HfSeTe (space group I212121) by GW (G₀W₀@r²SCAN) → theoretical lowest direct band-gap energy E_dir 2.893 eV, median photon energy hν for optical transitions 5.630 eV
gallium(III) selenide (Ga₂Se₃) (space group #169) by B1WC → theoretical lowest direct band-gap energy E_dir 1.896 eV; vs experiment: Ga2Se3 (α, sphalerite, F-43m): smallest direct gap = 2.1 eV
C₄H₆N₆Se₃ (space group #15) by r²SCAN+rVV10 → theoretical lowest direct band-gap energy E_dir 1.448 eV
C₇H₃F₂As (space group #11) by evGW0@r²SCAN → theoretical lowest direct band-gap energy E_dir 4.701 eV
ZrTiSe2H2Br2 (space group R3m), -2.25% biaxial strain in the (0001) plane by HSE06+D3 → theoretical lowest direct band-gap energy E_dir 2.236 eV, E_strain 12.38 meV/atom, avg. in-plane stress (+ = tension) -4.963 GPa
C₁₀H₁₂As₂O₄ (space group #2) by HSE06+D3 → theoretical lowest direct band-gap energy E_dir 5.008 eV
GeS2 (space group I-42d), +2% biaxial strain in the (100) plane by DFT-LDA → theoretical lowest direct band-gap energy E_dir 2.518 eV
MgZn₅Se₂Te₄ (space group #156), +0.75% strain applied along the [11̄00] axis by GGA-PBEsol → theoretical lowest direct band-gap energy E_dir 0.675 eV
NiPt3O8 (space group P-3m1), +2.25% biaxial strain in the (0001) plane by r²SCAN → theoretical lowest direct band-gap energy E_dir 0.868 eV
YAlCl₆ (space group #5) by mBJ → theoretical lowest direct band-gap energy E_dir 5.726 eV
KAg₂BiCl₆ (space group #148) by r²SCAN → theoretical lowest direct band-gap energy E_dir 3.581 eV
Ba₂CaSe₂F₂ (space group #115) by GLLB-SC → theoretical lowest direct band-gap energy E_dir 5.415 eV
MgCu₂SiSSe₃ (space group #8), +0.8% isotropic strain within the (001) plane by DFT-LDA → theoretical lowest direct band-gap energy E_dir 0.830 eV
CsCN5O2 (space group Cc), on the lattice of RbCN5O2 by evGW0@PBEsol → theoretical lowest direct band-gap energy E_dir 6.752 eV
Zn5In2S8 (space group I-4m2) by HSE → theoretical lowest direct band-gap energy E_dir 2.658 eV, hole conductivity effective mass (directional harmonic mean) 0.644 m_e; vs experiment: Zn5In2S8 (P3m1): band gap = 2.88 eV (powder, diffuse reflectance)
Mg₃Hg₂STe₄ (space group #160), +3% strain applied along the [11̄00] axis by AM05 → theoretical lowest direct band-gap energy E_dir 0.302 eV
C₂H₆Zn (space group #14), lattice parameters set to C₂H₆Hg values by DD-r²SCANH → theoretical lowest direct band-gap energy E_dir 7.273 eV
InAlPAs (space group #25), at 6 gigapascals by AM05 → theoretical lowest direct band-gap energy E_dir 1.446 eV
xenon (Xe) (space group #225) by HSE06+D3 → theoretical lowest direct band-gap energy E_dir 7.383 eV, hole conductivity effective mass (directional harmonic mean) 2.036 m_e; vs experiment: Xe (solid, Fm-3m): band gap = 9.33 eV
KCuBi2O2S2 (space group P-4m2) by rev-vdW-DF2 → theoretical lowest direct band-gap energy E_dir 0.870 eV
thoreaulite (Ta₂SnO₆), +2% strain applied along the [010] axis by DD-r²SCANH → theoretical lowest direct band-gap energy E_dir 3.657 eV
CsYS2 (space group R-3m) by HSE → theoretical lowest direct band-gap energy E_dir 3.706 eV, hole conductivity effective mass (directional harmonic mean) 0.586 m_e
AsOF (space group #9), at 8 gigapascals by optB88-vdW → theoretical lowest direct band-gap energy E_dir 4.064 eV
titanium diselenide (TiSe₂) (space group #166), +2.4% isotropic strain within the (0001) plane by HSE12s (remark: doubtful) → theoretical lowest direct band-gap energy E_dir 0.944 eV; vs experiment: TiSe2 (P-3c1): band gap = 0.15 eV (film, 1 layer, 10 K, ARPES)